First-principles data

With PET-OMat-S+D3(BJ) (machine-learned potential), we obtain for Cs2NaInI4 [P2/m] (remark: without LO-TO splitting) a highest-frequency Γ mode without LO–TO splitting of 110 cm⁻¹. With r2SCAN, we obtain for B5N4P [I-4] (+1.6% uniaxial strain along [001]) (remark: without LO-TO splitting) a highest-frequency Γ mode without LO–TO splitting of 1065 cm⁻¹. Calculations on Nb5Ga [#10] with HSE06 (remark: without LO-TO splitting) yield a highest-frequency Γ mode without LO–TO splitting of 243 cm⁻¹. Calculations on Al2Te3 [#9] with r2SCAN+D3(BJ) (remark: without LO-TO splitting) yield a highest-frequency Γ mode without LO–TO splitting of 363 cm⁻¹. Calculations on B1 PbS (biaxially strained by -2% in the (111) plane) with PBEsol (remark: without LO-TO splitting) yield a highest-frequency Γ mode without LO–TO splitting of 89 cm⁻¹. Measurements on unstrained PbS (Fm-3m) find a highest zone-centre phonon of 65.04 cm⁻¹ (300 K, zone-centre TO phonon). With SevenNet-l3i5 (machine-learned potential), we obtain for Sn3Si7 [#119] (under uniaxial strain of +3% in the [110] direction) (remark: without LO-TO splitting) a highest-frequency Γ mode without LO–TO splitting of 419 cm⁻¹. With r2SCAN, we obtain for KCl2 [#139] (keeping the RbCl2 lattice) (remark: without LO-TO splitting) a highest-frequency Γ mode without LO–TO splitting of 387 cm⁻¹. With HSE06, we obtain for ZnWN2 [#186] (remark: without LO-TO splitting) a highest-frequency Γ mode without LO–TO splitting of 897 cm⁻¹.